| formula | space group | method | volume [Å³/atom] | lab value |
|---|---|---|---|---|
| MoPt$_{3}$Si$_{4}$ | No. 62 | PBEsol | 14.6 | volume 14.63 Å³/atom (297 K, diffraction) |